Within PET-MAD-S 1.6 (machine-learned potential), Ga₂STe₂ [#44] (at 4 GPa) is found to have a volume of 26 Å³/atom.
Al₃BP₄ [#25] was studied in r2SCAN, where its volume equals 18 Å³/atom.
Within MACE-MPA-0 (machine-learned potential), Cs4TlBr5 [I4] (+0.5% biaxial strain in the (001) plane) is found to have a volume of 48 Å³/atom.
Within EAM (force field), L1₂-ordered Pt₃Ag (-1.6% uniaxial strain along [001]) is found to have a volume of 15 Å³/atom. In experiments on unstrained Pt3Ag (Pm-3m), the volume is 14.83 Å³/atom (diffraction).
Within PBEsol, NbVFe [Imma] (+1.2% biaxial strain in the (010) plane) is found to have a volume of 14 Å³/atom.
Mg3ZnO4 [P-6m2] (+0.75% biaxial strain in the (0001) plane) was studied in LDA, where its volume equals 11 Å³/atom.
Within PBEsol, CaZnGeS₄ [#82] is found to have a volume of 22 Å³/atom.
Ba₂LaNbO₆ [#87] (+0.8% uniaxial strain along [100]) was studied in PBEsol, where its volume equals 16 Å³/atom. As measured, unstrained Ba2LaNbO6 (C2/m) has a volume of 15.61 Å³/atom (300 K, diffraction).
Within PBEsol, Mg₂HgZn₂Se₅ [#119] (at 1 GPa) is found to have a volume of 25 Å³/atom.
Within r²SCAN+SOC, Y2Zn4AlGa3 [C222] is found to have a volume of 18 Å³/atom.
Within MACE-MPA-0 (machine-learned potential), K2MnCl4Br2 [I4/mmm] (-1.2% biaxial strain in the (001) plane) is found to have a volume of 29 Å³/atom.
Ti2WNi [P4/mmm] was studied in WC, where its volume equals 14 Å³/atom.
NbCoCu₄ [#216] was studied in MS-B86bl, where its volume equals 12 Å³/atom.
B₃AlAsSb₃ [#156] was studied in mBEEF, where its volume equals 19 Å³/atom.
Within rigid-ion Morse (force field), Ca2CoO3 [P-3m1] is found to have a volume of 12 Å³/atom. Experimentally, Ca2CoO3 (Cm) has a volume of 19.71 Å³/atom (diffraction).
Pb₂CuO₄ [#139] was studied in r2SCAN, where its volume equals 13 Å³/atom.